Compound, Symmetry, Case, Method, Remark, Result, lab value
In2ScB3N6, P31m, -, LDA, doubtful: it includes the strain energy of another functional's geometry, formation energy from the elements -0.52 eV/atom, -
MoWSe3Te, P3m1, -, GGA-PBE, -, calculated band gap 0.32 eV, -
aluminium vanadate, P63mc, on the lattice of AlPO4, HSE03, -, calculated band gap 5.21 eV, -
lead(II) selenide, Fm-3m, on the lattice of PbS, GGA-PBEsol, -, bulk modulus K 82 GPa, "PbSe (rock salt, Fm-3m): bulk modulus 47.9 GPa (298 K, high-pressure neutron powder diffraction)"
PbNi3SnS2, R-3m, -1.2% biaxial strain in the (0001) plane, rSCAN, -, calculated band gap 0.00 eV, -
tetragonal TlSe, I4/mcm, -, r²SCAN, without LO-TO splitting, top zone-centre optical mode 194 cm-1, -
Co3Mn9O16, P-4m2, -, r²SCAN, -, magnetic moment per atom 0.07 μ_B/atom, -
half-Heusler zirconium nickel tin, F-43m, -, GGA-PBEsol, -, mass per unit volume 7.978 g/cm³; ⟨d_NN⟩ 2.628 Å; a-axis lattice constant 6.070 Å; avg. NN distance at the Zr site (4 neighbors) 2.628 Å, "density 7.81 g/cm³ (MgAgAs type, X-ray density, X-ray powder diffraction), a = 6.099 Å (diffraction)"
Zr3Si3N8, P-6, +1.6% biaxial strain in the (0001) plane, PET-MAD-S 1.6 (machine-learned potential), -, strain-induced change in total energy 5.450 meV per atom; half-trace of the in-plane stress tensor (compression negative) 4.084 GPa, -
Sn2Cu3Ni3, Pm, +3% biaxial strain in the (001) plane, optB88-vdW, -, density of states within about 0.2 eV of the Fermi energy 0.541 states/eV per atom, -
ScMn5Fe2O12, C2/m, -, PBE+U, -, maximum site-projected spin moment 4.610 Bohr magnetons, -
PbGeC2, P-4m2, -, HSE06@PBE, -, calculated smallest direct gap 1.145 eV, -
ordered Mg0.25Zn0.75O, P3m1, -1% biaxial strain in the (0001) plane, rigid-ion Morse (force field), -, strain-induced change in total energy 1.325 meV per atom; half-trace of the in-plane stress tensor (compression negative) -1.843 GPa, -
Ga3P2As, P3m1, -, WC, -, calculated smallest direct gap 1.056 eV, -
VCuKN2, P-4m2, -, r²SCAN, -, magnetic moment per atom 0.20 μ_B/atom, -
Sn2Cu3Ag3, P-6m2, -, LDA, -, density of states within about 0.2 eV of the Fermi energy 0.268 states/eV per atom, -